We ran GGA-PBEsol on cubic Cs2AgSbBr6 (-3% biaxial strain in the (001) plane) and found that its energy relative to the unstrained structure is 12.06 meV/atom and its average in-plane stress (tensile positive) is -2.038 GPa.

When SnHfSiO6 in No. 3 (at 1.5 GPa) is calculated with GLLB-SC, the computed band-gap energy is 6.90 eV.

When WAsI in Pm (-4.5% biaxial strain in the (001) plane, other dimensions held) is calculated with r²SCAN+rVV10, the computed band-gap energy is 0.00 eV.

We ran SevenNet-0 (machine-learned potential) on C15 HfV2 in No. 227 (-2% biaxial strain in the (001) plane) and found that its energy relative to the unstrained structure is 3.187 meV/atom and its average in-plane stress (tensile positive) is -1.599 GPa.

When ordered GaP0.25As0.75 in No. 25 is calculated with AM05, the heat of formation is -0.35 eV/atom.

When Na2MnZnSb2 in No. 115 (+2% biaxial strain in the (001) plane) is calculated with SevenNet-0 (machine-learned potential), the energy relative to the unstrained structure is 2.162 meV/atom and the average in-plane stress (tensile positive) is 0.639 GPa.

We ran r2SCAN meta-GGA on ordered K0.5Rb0.5Au in No. 225 (remark: without LO-TO splitting) and found that its maximum zone-center phonon frequency (no LO-TO splitting) is 103 cm-1.

When MnV2RuO6 in R3 is calculated with PET-OMat-S (machine-learned potential), the bulk modulus B is 164 GPa.

When Na3VO4 in No. 121 is calculated with r2SCAN meta-GGA (remark: without LO-TO splitting), the maximum zone-center phonon frequency (no LO-TO splitting) is 837 cm-1.

We ran vdW-DF-cx on Co3PO4F3 in R3 and found that its atomic volume is 12.5 Å³ per atom.

We ran GGA-PBE on InGaZnO4 in No. 160 (-2% biaxial strain in the (0001) plane) and found that its atomic volume is 11.9 Å³ per atom.

When AsI3 in R-3 is calculated with r²SCAN+D3(BJ), the softest optical mode frequency at q = 0 (negative if unstable) is 40.05 cm-1.

When tetragonal TlS in No. 140 (on the lattice of TlSe) is calculated with HSE06 hybrid DFT, the computed minimum direct band gap is 1.572 eV. When unstrained TlS (α-NaFeO2 type, R-3m) is measured, the optical gap is 1.0 eV (normal conditions, approximate, optical absorption).

We ran GGA-PBEsol on ordered Li3OCl0.5Br0.5 in No. 123 (-1% biaxial strain in the (001) plane) and found that its atomic volume is 11.6 Å³ per atom.

We ran GGA-PBEsol on Fe in No. 225 (remark: doubtful) and found that its lattice parameter a is 3.402 angstrom, its ρ is 9.421 g/cc and its nearest-neighbor distance averaged over all atoms is 2.406 angstrom. When Fe (Fm-3m) is measured, a = 3.577 Å (nanostructure). When Fe (α, bcc, Im-3m) is measured, the density is 7.87 g/cm³ (298 K).

We ran GGA-PBE on TiCoNiAl in P4mm and found that its density of electronic states g(E) within roughly 0.2 eV on either side of the Fermi level is 0.971 states/eV per atom and its mean Fermi speed is 2.583 10⁵ m/s.

We ran r2SCAN meta-GGA on LuScSi2O7 in C2 (+2.4% biaxial strain in the (100) plane) and found that its directionally averaged hole effective mass (harmonic mean) is 3.120 m0, its energy relative to the unstrained structure is 9.995 meV/atom and its average in-plane stress (tensile positive) is 5.579 GPa.

We ran GGA-PBEsol on InAlO3 in No. 194 (-0.5% biaxial strain in the (0001) plane) (remark: without LO-TO splitting) and found that its maximum zone-center phonon frequency (no LO-TO splitting) is 757 cm-1.

We ran GGA-PBE on RuSi in No. 194 and found that its computed band-gap energy is 0.00 eV. In experiments on RuSi (P213), the band gap is 0.31 eV (activated resistivity).

When LiPbAlAs2 in No. 47 is calculated with PBE+D3(BJ), the softest optical mode frequency at q = 0 (negative if unstable) is 32.10 cm-1.

When ordered Mg0.5Cd0.5Ge0.5Si0.5O3 in No. 146 (+3% biaxial strain in the (0001) plane) is calculated with PBE0@PBE, the computed minimum direct band gap is 5.274 eV.

We ran GGA-PBE on In2AlAs3 in No. 119 and found that its elastic constant C44 is 37.28 GPa, its polycrystalline Poisson's ratio ν (Hill average) is 0.270, its empirical-model Hv is 4.416 GPa, its aggregate compressional wave velocity VP is 4.397 km/s, its speed of sound (shear waves, polycrystal) is 2.470 km/s and its θD from elastic constants is 270.1 K.

We ran rev-vdW-DF2 on ordered Hf0.5Ti0.5O2 in No. 7 (+0.75% uniaxial strain along [001]) and found that its computed band-gap energy is 3.15 eV. In the lab, Hf0.5Ti0.5O2 (orthorhombic, Pbcn) shows an optical gap of 3.42 eV (film, as deposited, indirect allowed transition, XPS Hf:Ti 0.48:0.52, optical absorption).

We ran GGA-PBEsol on ZnSiPAs in No. 160 (-2% biaxial strain in the (0001) plane) and found that its density of states at the Fermi level is 0.308 states/eV per atom and its mean Fermi speed is 4.656 10⁵ m/s.